Computed values

cubic Gd₃InN (space group Pm-3m, no. 221) by GGA-PBE => net magnetic moment 4.3 μB/atom
hexagonal Ti₁₂BCSi₄ (space group P-62m, no. 189) by GGA-PBE => formation energy -0.7 eV/atom
orthorhombic Ti₅NiBPb₂ (space group Amm2, no. 38) by LDA => net magnetic moment 0.0 μB/atom
orthorhombic CsRbB₂C₁₄ (space group Imm2, no. 44) by PW91 (remark: doubtful: it includes the strain energy of another functional's geometry) => energy of mixing from CsBC7 and RbBC7 in the Amm2 structure 0.723 meV/atom
tetragonal LaAgSb₂ (space group P4/nmm, no. 129) by GGA-PBEsol => lattice constant a 4.377 Å, lattice constant c 10.65 Å, density 7.977 g/cm³, mean distance to the nearest neighbour 3.004 Å, shortest distance between two atoms 2.844 Å; vs experiment: a = 4.391, c = 10.848 Å (tetragonal ZrCuSi2-type, powder XRD)
Au2CuSn3 (space group P-3m1), Sb substituting for Sn (site 1 of 3), 16.7% Sb by GGA-PBE => lattice constant a 4.356 Å, lattice constant c 16.35 Å, mean distance from the doped site to its 6 nearest neighbours 2.845 Å, change in volume per atom 0.534 %
HgMg3S3Se (space group P3m1), (11-20) surface, 4.1 Å film by GGA-PBE => electron affinity 3.5 eV
MgGeAs2 (space group I-42d), (110) surface, 8.4 Å film by GGA-PBEsol => ionization energy 5.2 eV
rock-salt SnTe (space group Fm-3m), neutral Li interstitial, 32-atom cell, Sn-rich by PW91 (remark: doubtful: it includes the strain energy of another functional's geometry) => formation energy -0.5 eV
trigonal InScN₂ (space group P3m1, no. 156), neutral Inᵢ defect, (0001) biaxial strain ε = -1%, 36-atom cell, relative to the pure elements by PET-OMat-S (machine-learned potential) => formation energy 5.1 eV
cubic Hg₄TeSe₃ (space group P-43m, no. 215) by LDA => volume 30 Å³/atom
SnC2SiO8 (space group Imm2) by r²SCAN+D3(BJ) => theoretical band gap 3.0 eV